Calculated properties

We ran PBEsol on InGaBAs3 [Cm] and found that its bulk modulus is 77 GPa.
We ran AM05 on CdLa2SiO6 [R-3] and found that its mean atomic volume is 12.3 A^3/atom.
We ran r²SCAN on MgCdGa4O8 [F-43m] and found that its effective mass of electrons is 0.27 m0.
When the Ca-Cd compound Ca3Cd [Pm-3m] is calculated with LDA, the density of states within about 0.2 eV of the Fermi energy is 1.257 states/eV per atom.
We ran SevenNet-l3i5 (machine-learned potential) on HfTiB4 [Pmmm] and found that its VRH shear modulus G is 164.5 GPa, its Young's modulus (Voigt–Reuss–Hill average) is 405.9 GPa, its polycrystalline Poisson's ratio ν (Hill average) is 0.233, its longitudinal wave velocity of the polycrystalline aggregate is 7.691 km/s, its transverse elastic wave velocity in the polycrystal is 4.536 km/s and its θD^el is 710.8 K.
We ran LAK on SrPt2SiAl [I-4m2] (on the lattice of SrPt2GaAl) and found that its density of states within about 0.2 eV of the Fermi energy is 0.465 states/eV per atom.
We ran LDA on zincblende gallium nitride and found that its mean atomic volume is 11.1 A^3/atom. As measured, GaN (P63mc) has a volume of 11.52 Å³/atom (diffraction).
We ran PBEsol on Cu2HgGeS2Se2 [C2] and found that its lowest Γ-point phonon frequency excluding acoustic modes (imaginary reported as negative) is 39.62 cm-1.
When the Pd-Cu-Zn compound PdCu6Zn [P4/mmm] is calculated with MACE-MPA-0 (machine-learned potential), the VRH shear modulus G is 46.28 GPa, the Young's modulus (Voigt–Reuss–Hill average) is 124.3 GPa, the elastic stiffness coefficient c11 is 215.7 GPa, the elastic stiffness coefficient c12 is 65.38 GPa, the elastic stiffness coefficient c13 is 117.6 GPa and the elastic stiffness coefficient c33 is 159.5 GPa.
We ran r²SCAN on TaWAs2 [Imm2] and found that its crystal density is 12.74 g/cm3, its mean NN distance is 2.580 Å, its a is 3.388 Å, its length of lattice vector b is 3.432 Å, its cell parameter along the c axis is 11.53 Å and its ⟨dNN⟩ (W site, 6-fold coordination) is 2.575 Å.
We ran HSE06 on In2S2Se [Immm] and found that its calculated direct band gap is 1.430 eV.
When the zirconium titanium palladium silicide Zr2TiPdSi4 [Pm] is calculated with LDA (remark: doubtful: it includes the strain energy of another functional's geometry), the formation energy per atom is -0.73 eV/atom.
We ran MS-B86bl on the La-Fe-Bi compound La3FeBi [R3m] and found that its mean atomic volume is 29.1 A^3/atom.
We ran HSE06 on the tin tantalum niobium oxide SnTaNbO6 [Cm] (remark: without LO-TO splitting) and found that its top zone-centre optical mode is 894 cm-1.
We ran PBEsol on the magnesium lead tin sulfide MgPbSnS3 [P3m1] (remark: without LO-TO splitting) and found that its top zone-centre optical mode is 275 cm-1.
When the Ba-Zn-In-Sn compound BaZnInSn [R3m] is calculated with rev-vdW-DF2, the density of states within about 0.2 eV of the Fermi energy is 0.462 states/eV per atom and the average electron speed at the Fermi level is 5.458 10⁵ m/s.